Calculated properties

Compound; Symmetry; System; Theory; Remark; Result; expt.
Ti6InSb; P-6m2, hexagonal; P = 7.5 GPa; LDA; -; density of states within about 0.2 eV of the Fermi level 1.017 states/eV per atom; -
RbHgF3; Pm-3m; +3% biaxial strain in the (001) plane; PBE; -; "density 5.539 g/cm³; mean distance to the nearest neighbour 2.517 Å; shortest distance from F to its first shell of neighbours 2.266 Å; longest distance from F to its first shell of neighbours 2.382 Å; strain normal to the (001) plane -2.046 %"; -
Au3TaSe3S; R3m; -; PBE0@PBE; -; computed smallest direct gap 2.336 eV; -
C40 TaSi2; P6222; -; PET-OMAD-S (machine-learned potential); -; volume 14 Å³/atom; volume 14.47 Å³/atom (diffraction)
ordered InP0.75As0.25; Cm, monoclinic; -; r2SCAN; doubtful: it includes the strain energy of another functional's geometry; formation energy -0.4 eV/atom; -
ordered In0.5Ga0.5P; P3m1, trigonal; -; PET-OMat-S (machine-learned potential); -; elastic constant C44 31.67 GPa; -
cobaltous sulfate; Cmcm, orthorhombic; (100)-plane biaxial strain: +2.4%; SevenNet-0 (machine-learned potential); -; volume 12 Å³/atom; unstrained CoSO4 (Pnma): volume 11.45 Å³/atom (diffraction)
RuNbN2; P4/mmm, tetragonal; P = 12 GPa; PBEsol; -; "density of states within about 0.2 eV of the Fermi level 0.514 states/eV per atom; mean Fermi velocity 4.140 10⁵ m/s"; -
TiMo2C3; P-6m2, hexagonal; (0001)-plane biaxial strain: +3%; PBE; -; strain normal to the (0001) plane -1.054 %; -
10H-carborundum; P3m1, trigonal; -; PBE+D3(BJ); -; computed band gap 2.1 eV; SiC (4H, P63mc): band gap 3.2 eV (298 K)
Si3Ge5; Cm; +1% biaxial strain in the (001) plane; GFN1-xTB (tight binding); -; "energy relative to the unstrained cell 1.824 meV/atom; mean in-plane stress, positive in tension 1.233 GPa"; -
ordered Ba0.5Sr0.5ZrO3; Pmm2, orthorhombic; uniaxial [100] strain of -2%; HSE06@PBE; -; computed band gap 5.2 eV; -
Ba2AlTaO6; P4/mmm; -; PBE; -; volume 13 Å³/atom; -
α-zirconium; -; -; PBEsol; -; volume 22 Å³/atom; volume 23.28 Å³/atom (diffraction)
calcium difluoride; Pmc21, orthorhombic; applied [100]–[010] shear of +1.12%; PBE; -; static dielectric constant 9; unstrained CaF2 (Fm-3m): static permittivity 6.64 (303 K)
hafnium(IV) silicate; Cmmm, orthorhombic; (001)-plane biaxial strain: -1.2%; PET-MAD-S 1.6 (machine-learned potential); -; volume 10 Å³/atom; unstrained HfSiO4 (I41/amd): volume 10.73 Å³/atom (diffraction)
ordered PbS0.5Se0.5; -; two-dimensional (2D) nanosheet; PBE; doubtful; hole mass (harmonic mean over directions) 0.206 m_e; -
PbLa2TiO6; R-3, rhombohedral; -; LDA (VWN); doubtful; electron effective mass 2.64 m_e; -
PtPdTeSe3; Pc; +1% biaxial strain in the (001) plane; optB88-vdW; doubtful: it relaxed to a cell whose proportions differ from the given one's by over 8%; computed band gap 0.1 eV; -
Pd4GeTi; P-6m2, hexagonal; P = 9 GPa; AM05; -; density of states within about 0.2 eV of the Fermi level 0.698 states/eV per atom; -
ordered NiS0.5Se0.5; R-3m, rhombohedral; -; TPSS; -; computed band gap 0.0 eV; -
CdI2-type stannic selenide; -; uniaxial [11-20] strain of +2.25%; revPBE+D3(BJ); -; "energy relative to the unstrained cell 3.389 meV/atom; uniaxial stress, positive in tension 1.891 GPa"; -
Mn4ZnO8; C2/m; -; RPBE; doubtful; "density of states within about 0.4 eV of the Fermi level 0.338 states/eV per atom; spin polarisation near the Fermi level 50.45 %"; -
Mg2TiSiO6; R3, rhombohedral; uniaxial [11-20] strain of -1.2%; PET-OMat-S (machine-learned potential); -; volume 10 Å³/atom; -
CoCu5Sn6; R-3; +3% biaxial strain in the (0001) plane; PBE; -; strain normal to the (0001) plane -2.106 %; -
TiSiC2; P63mc, hexagonal; -; PET-OMAD-S (machine-learned potential); -; formation energy -0.1 eV/atom; -
Si2CGe; P3m1, trigonal; uniaxial [0001] strain of -1.5%; r2SCAN; -; volume 15 Å³/atom; -
CoNiIn2; P4/mmm, tetragonal; biaxially strained by -2.4% in the (001) plane, cell otherwise fixed; PBEsol; -; magnetic moment 0.1 μB/atom; -
GaGe2SbS5; -; two-dimensional (2D) nanosheet; HSE06@PBE; -; computed band gap 0.9 eV; -
CdHgSeTe; Pmm2; -; LDA; -; formation energy -0.3 eV/atom; -
Ag3In4; I4/mmm, tetragonal; uniaxial [001] strain of +1.5%; PBEsol+SOC; -; computed band gap 0.0 eV; -
CoMn; Pm-3m; -; MEAM (force field); -; "longitudinal speed of sound in a polycrystal 5.148 km/s; transverse speed of sound in a polycrystal 1.977 km/s; elastic Debye temperature 296.8 K"; -